DFT results

r2SCAN+rVV10 run on InSbSe in Pm, monoclinic finished: K_0 = 22 GPa
DFT (r2SCAN) run on BaTi₂As₂O in P4/mmm, tetragonal finished: crystallographic density D_x = 5.48 g cm⁻³, E_hull (compound itself excluded from the hull) = -35 meV/atom, cohesive energy (E_coh) = 5.15 eV/atom, density of states at the Fermi energy = 0.12 per eV per atom
r2SCAN+U run on MnNbCl6 in R-3 finished: max. atomic moment = 4.46 μB, saturation magnetization = 0.00 T
hybrid DFT (HSE06) run on Bi₂InO₄F in C2/m, monoclinic finished: calculated smallest direct band-gap energy E_g,dir = 3.51 eV, crystallographic density D_x = 9.04 g cm⁻³, E_hull (compound itself excluded from the hull) = 67 meV/atom
DFT (r2SCAN) run on YbSe₂ in P4/nmm, tetragonal finished: volume per atom = 22.7 Å^3/atom
r2SCAN+U run on 3R-CuFeO₂ finished: formation energy per atom = -1.26 eV/atom; vs experiment: formation enthalpy = -127.3 kcal/mol (single crystal, 298 K)
DFT (r2SCAN) run on hexagonal YGaO₃ in P6₃cm, hexagonal finished: total magnetic moment per atom = 0.00 μ_B/atom
r2SCAN+rVV10 run on chalcopyrite BeGeAs₂ finished: r2SCAN-BTE phonon thermal conductivity at 300 K, maximised over all directions = 47.61 W/m-K
r2SCANh run on ZnBeTe₂ in I4̄2d, tetragonal finished: calculated band-gap energy = 2.88 eV
DFT (r2SCAN) run on CdAlSbTe in R3m, rhombohedral finished: r2SCAN-BTE phonon thermal conductivity at 300 K, maximised over all directions = 9.79 W/m-K
r2SCAN0 run on lanarkite (Pb₂O(SO₄)) (remark: without LO-TO splitting) finished: highest phonon wavenumber at q = 0 (without LO–TO splitting) = 1147 cm-1
r2SCAN+rVV10 run on Ca₅In₂Sb₆ in Pbam, orthorhombic finished: shear elastic modulus = 24 GPa, modulus of elasticity = 61 GPa; vs experiment: shear modulus = 21.9 GPa (speed of sound)
DFT (r2SCAN) run on Sr₂IrO₃ in Immm, orthorhombic finished: formation energy per atom = -2.20 eV/atom
r2SCANh run on K2W2O7 in P21/c finished: formation energy per atom = -2.37 eV/atom
DFT (r2SCAN) run on Y2Mg3Zn3 in R3m finished: formation energy per atom = -0.29 eV/atom
r2SCAN+U run on Li₅VSi₂O₈ in P2₁, monoclinic finished: formation energy per atom = -2.66 eV/atom
hybrid DFT (HSE06) run on KLiSi2O5 in P21 finished: calculated band-gap energy = 6.64 eV
r2SCAN0 run on B1 LiF finished: volume per atom = 7.8 Å^3/atom; vs experiment: volume = 8.17 Å³/atom (diffraction)
DFT (r2SCAN) run on BaPd₄Ga₆ in P6̄m2, hexagonal finished: total magnetic moment per atom = 0.00 μ_B/atom
strained cells' stresses (r2SCAN) run on orthorhombic CaBi₂Ta₂O₉ finished: AMSET input longitudinal modulus = 173 GPa
r2SCAN, harmonic run on CaSc₂Au₃ in P4/mmm, tetragonal finished: r2SCAN frequency of the lowest optical mode at Γ (negative values denote imaginary frequencies) = 48 cm-1, r2SCAN frequency of the highest-lying Γ phonon before the LO-TO correction = 225 cm-1, lowest r2SCAN phonon frequency at zone-boundary points q = G/2 (negative if imaginary) = 14 cm-1, most negative vibrational frequency with the r2SCAN meta-GGA (0 if all frequencies are real) = 0 cm-1, maximum phonon frequency (r2SCAN) = 250 cm-1, avg. phonon freq. (DFT, r2SCAN) = 120 cm-1
DFT (r2SCAN) run on (010)-oriented RuIr₃O₈ surface in Immm, orthorhombic finished: surface energy σ = 1.69 J m-2
hybrid DFT (HSE06) run on Sc₂GeTe₄ in C2/m, monoclinic, temperature: 300 finished: largest eigenvalue of the κ_l tensor at 300 K (HSE06 + BTE) = 1.43 W/m-K, average isotopically pure lattice thermal conductivity at 300 K (BTE, HSE06) = 1.10 W/m-K, Γ_4ph/Γ_total of heat-carrying phonons (HSE06, 300 K) = 17.92 %, phonon mean free path at 50% cumulative lattice thermal conductivity at 300 K (BTE, HSE06) = 12.3 nm, lattice contribution to the a-axis thermal conductivity at 300 K (HSE06 + BTE) = 0.81 W/m-K, lattice contribution to the thermal conductivity along b at 300 K (Boltzmann transport, HSE06 hybrid functional) = 1.43 W/m-K
Eliashberg theory (on r2SCAN's linear response, with PBEsol's spin-orbit correction) run on SrTaN₂ in R3̄m, rhombohedral finished: r2SCAN electronic specific heat coefficient γ, including any spin-orbit correction = 6.60 mJ/(mol K²), T_c (anisotropic Eliashberg, r2SCAN, any SOC correction included) = 13.7 K, electron-phonon coupling parameter λ_el-ph = 1.08, T_c from the isotropic Eliashberg equations using r2SCAN with any SOC correction applied = 13.3 K, relative spread of the superconducting gap over the Fermi surface (r2SCAN, with any SOC correction) = 19 %, clean-limit λ_L (r2SCAN, SOC-corrected where applicable) = 56 nm
DFT (r2SCAN) run on Sc₂MgN in P6₃/mmc, hexagonal finished: crystallographic density D_x = 2.99 g cm⁻³, E_hull (compound itself excluded from the hull) = 49 meV/atom, cohesive energy (E_coh) = 4.70 eV/atom, density of states at the Fermi energy = 0.51 per eV per atom
harmonic phonons in HSE06 (as a correction to r2SCAN's) run on NdGaO3 in Pnma finished: mean phonon wavenumber at the HSE06 level = 328.8 cm-1, HSE06 zero-point energy = 61.1 meV/atom, HSE06 frequency of the lowest cell-doubling zone-boundary mode (imaginary modes shown as negative) = 70 cm-1, maximum phonon frequency (HSE06) = 698 cm-1
r2SCAN+rVV10 run on TiV2O4 in Fd-3m, (100) surface finished: surface energy σ = 1.91 J m-2
strained cells' stresses (r2SCAN+rVV10) run on antifluorite Be₂C finished: AMSET input longitudinal modulus = 533 GPa
r2SCAN's bands fitted to HSE06's (with spin-orbit coupling) run on CuCdAlTe3 in C2221, temperature: 600, bands: hse06, carriers: electrons, doping: 19 finished: HSE06+SOC band gap of the bands used = 1.65 eV
DFT (r2SCAN) run on CsInTe2 in I4/mcm finished: volume per atom = 40.6 Å^3/atom; vs experiment: CsInTe2 (C2/c): volume = 42.56 Å³/atom (293 K, diffraction)
DFT (r2SCAN) run on AlMoO3 in P21/m finished: formation energy per atom = -2.47 eV/atom
DFT (r2SCAN) run on MgIr2Be2 in P4/mbm finished: formation energy per atom = -0.58 eV/atom